First-principles data

We ran PBEsol on ordered Mg0.75Cd0.25F2 (Cmmm) (under biaxial strain of +1.5% in the (100) plane) and found that its volume is 12.2 Å³ per atom.

When Rb2AgHoF6 (P4/mmm) is calculated with HSE06, the largest spin moment on one atom is 3.929 μB.

We ran PBEsol on CrPSiO (Pmc21) (spin spiral, turn angle 90°) and found that its net magnetic moment is 0.00 μB per atom.

We ran PBEsol+DMFT on CoAu5In2Bi2 (P3m1) and found that its calculated band gap is 0.00 eV.

We ran PBEsol on HgMg2Zn2SeTe4 (Cm) and found that its calculated band gap is 0.29 eV.

We ran PET-OMAD-S (machine-learned potential) on LiNaPb2Cl6 (R3) (R3 configuration, 25% heteroatomic pairs) and found that its energy relative to the R3 order with 100% unlike pairs is 12.10 meV/atom.

We ran BEEF-vdW on TiHfSn2S8 (P2/m) (using the TiVSn2S8 cell parameters) and found that its density of states within about 0.4 eV of the Fermi level is 0.166 states/eV per atom.

We ran PBEsol on monoclinic Cu2SiS3 (under biaxial strain of -1.5% in the (001) plane) and found that its hole mass (harmonic mean over directions) is 0.523 m_e, its energy relative to the unstrained cell is 4.438 meV/atom and its mean in-plane stress, positive in tension is -2.802 GPa.

When MoSn4C5 (P3m1) is calculated with PBEsol, the density of states within about 0.2 eV of the Fermi level is 0.276 states/eV per atom.

We ran HSE06+D3(BJ) on C10H6O6 (C2/c) (remark: doubtful) and found that its hole mass (harmonic mean over directions) is 4.065 m_e.

In the lab, CoNi3 (alloy, Fm-3m) shows an ordered moment of 1.9 μB (for Co, neutron diffuse scattering). We ran optB88-vdW on CoNi3 (P4/nmm) and found that its density of states within about 0.2 eV of the Fermi level is 1.377 states/eV per atom, its spin polarisation near the Fermi level is -76.24 % and its largest spin moment on one atom is 1.600 μB.

We ran PET-OMat-S (machine-learned potential) on Mn4Co2GaSi (P-4m2) (under biaxial strain of +2.4% in the (001) plane) and found that its volume is 11.8 Å³ per atom.